Simulation summary

Formula, Space group, Case, measured, Method, Result
orthorhombic BiCrO3, "Pnma, no. 62", -, "BiCrO3 (C2/c): volume = 11.77 Å³/atom (80 K, diffraction)", r2SCAN+U, V/N 12 Å3/atom
tetragonal Ag2BeGeS4, "I-42m, no. 121", elements: Be and Ge, -, HSE, minimum Be/Ge site-exchange energy 1.11 eV